Calculated properties

## trigonal AgCuAl3 (P3m1), (11-20)-oriented surface, film 8.5 angstroms in thickness
GGA-PBE results
average nearest-neighbor distance: 2.550 Å
z_max − z_min of the slab's atomic positions: 6.776 Å
minimum nearest-neighbour distance: 2.472 Å

## rhombohedral LaYGeI2 (R3m), sheet, 3 layers thick
PBE+D3(BJ) results
average nearest-neighbor distance: 3.057 Å
distance between the outermost atomic planes: 28.49 Å
average spacing between neighboring layers: 10.59 Å

## hexagonal Na2NBr (P-6m2), point defect O_N, site fraction 1/8
revTPSS results
remark: doubtful: it includes the strain energy of another functional's geometry
substitution energy E_sub: -2.00 eV

## vacancy-ordered double perovskite Cs2SnCl6 (Fm-3m), (111) surface, 18.6 Å film
HSE06@PBE results
calculated VBM–CBM gap: 4.15 eV
measured: bulk Cs2SnCl6 (Fm-3m): optical gap = 4.89 eV (powder, diffuse reflectance)

## Hg2SeTe (P3m1), (11-20) surface, 8.8 Å film
HSEsol results
calculated VBM–CBM gap: 1.44 eV

## TiAl4 (R-3m), (11-20) surface, 4.4 Å film
GGA-PBE results
average nearest-neighbor distance: 2.735 Å
z_max − z_min of the slab's atomic positions: 2.911 Å
minimum nearest-neighbour distance: 2.639 Å

## corundum-type In2O3, (0001)-oriented surface, film 7.3 angstroms in thickness
HSE06@PBE results
calculated minimum direct band gap: 3.007 eV
measured: bulk In2O3 (cubic, Ia-3): band gap = 2.8 eV (direct)

## orthorhombic CrCS (Pmn21)
SevenNet-l3i5 (machine-learned potential) results
remark: doubtful: it relaxed to a cell whose proportions differ from the given one's by over 8%; without LO-TO splitting
highest Γ-point phonon frequency: 844 cm^-1

## L12 Ni3Fe, (111)-oriented surface, film 4.0 angstroms in thickness
WC results
calculated VBM–CBM gap: 0.00 eV

## trigonal Cu3In2GaS3Se3 (P31m)
GGA-PBEsol results
N(E) within ~0.4 eV of EF: 0.227 states/eV per atom
mixing energy relative to CuInSSe and CuGaSSe in the P3m1 structure: -5.194 meV atom⁻¹

## rhombohedral ScInZr2N4 (R3m)
r²SCAN+rVV10 results
N(E) within ~0.4 eV of EF: 0.162 states/eV per atom

## trigonal ordered Mg0.5Zn0.5Te (P3m1), (11-20)-oriented surface, film 6.6 angstroms in thickness
HSE06@PBE results
EA: 3.09 eV